Hg2ZnSeTe2 [Imm2], -3.6% uniaxial strain along [100]
functional: GGA-PBEsol
calculated energy band gap: 0.00 eV

Cs2KOI [P4/mmm]
functional: GGA-PBEsol
calculated energy band gap: 0.44 eV

Ti3PbB [Pm-3m, No. 221]
functional: LAK
calculated energy band gap: 0.00 eV

TiAu2 [I4/mmm, No. 139], under biaxial strain of -2.4% in the (100) plane
functional: HSE
calculated energy band gap: 0.00 eV

BaMg2Cu2 [I4/mmm, No. 139], -0.75% [001] uniaxial strain
functional: HSE
calculated energy band gap: 0.00 eV

GeSiC2 [R3m, No. 160], +0.5% [0001] uniaxial strain
functional: SCAN
calculated energy band gap: 0.59 eV

BaLaFeO4 [I4mm]
functional: HSE
remark: doubtful
calculated energy band gap: 1.09 eV

RbKNa2S2 [P4mm]
functional: HSE
calculated energy band gap: 3.41 eV

CdHg3ZnS5 [R3m, No. 160], P = 1.5 GPa
functional: r²SCAN50
calculated energy band gap: 3.39 eV

CrNi5 [Cmmm, No. 65]
functional: PBEsol+SOC
calculated energy band gap: 0.00 eV

Mg5S3SeTe [Imm2, No. 44]
functional: HSE
calculated energy band gap: 2.54 eV

TaNb3AsP3 [Pmm2, No. 25]
functional: HSE
calculated energy band gap: 0.00 eV

Al2SiSe [I-42d, No. 122]
functional: TASK
calculated energy band gap: 1.93 eV

ZnN6 [P2_1/c, No. 14], under biaxial strain of +0.5% in the (100) plane
functional: HSE12s
calculated energy band gap: 5.09 eV

AgCaYF6 [P3, No. 143]
functional: mBEEF
calculated energy band gap: 3.99 eV

CaSiN2 [I-42d, No. 122], P = 15 GPa
functional: WC
calculated energy band gap: 4.05 eV
measured: CaSiN2 (orthorhombic, Pbca) at ambient pressure: optical gap 4.16 eV (approximate value, diffuse reflection spectrum)

SrTiIrGa [F-43m, No. 216]
functional: HSE
calculated energy band gap: 0.99 eV

FeSeS [Pmn2_1, No. 31], applied [010]–[001] shear of +1.5%
functional: HSE
calculated energy band gap: 1.82 eV

Hg3ZnTe4 [Amm2, No. 38], P = 2 GPa
functional: DFT-LDA
calculated energy band gap: 0.00 eV

vulcanite CuTe [Pmmn, No. 59], under biaxial strain of +3% in the (001) plane
functional: HSE06+D3(BJ)
calculated energy band gap: 0.00 eV

BSi2As [I-42d, No. 122]
functional: r²SCAN0
calculated energy band gap: 1.40 eV

ZrSn2O6 [P-31m, No. 162], in the ZrGe2O6 lattice
functional: HSE
calculated energy band gap: 6.69 eV

Ga2AsP [P-4m2, No. 115], (4,4) superlattice
functional: MN12-SX
calculated energy band gap: 1.81 eV
measured: Ga2AsP (alloy, F-43m): band gap 2.0 eV (300 K)

In2Al2NP3 [Pmm2, No. 25], +1.5% [010] uniaxial strain
functional: GGA-PBEsol
calculated energy band gap: 0.18 eV

Ir4Bi4TeSe3 [R3, No. 146]
functional: HISS
calculated energy band gap: 1.39 eV

GePb2Si2C4Sn [P1, No. 1], -0.5% [001] uniaxial strain
functional: r²SCAN
calculated energy band gap: 0.73 eV

CaZnOS [P6_3mc, No. 186], +1.5% strain along [11-20], no Poisson relaxation
functional: SCAN0
calculated energy band gap: 4.96 eV
measured: unstrained CaZnOS (P63mc): band gap 4.27 eV (powder, diffuse reflectance)

CaIrSn [P4/nmm, No. 129]
functional: HSE
calculated energy band gap: 0.00 eV

Sc2O2S [P-3m1, No. 164]
functional: TASK
calculated energy band gap: 3.03 eV

GeS2 [I-42d, No. 122]
functional: HSE
calculated energy band gap: 3.74 eV
measured: GeS2 (phase not stated): band gap 3.4 eV

SnSi2CGe2 [P3m1]
functional: GGA-PBEsol
remark: doubtful: it relaxed to a cell whose proportions differ from the given one's by over 8%
calculated energy band gap: 0.00 eV

Au2AgAl [P4/mmm, No. 123], in the Au2AgZn lattice
functional: HSE12s
calculated energy band gap: 0.00 eV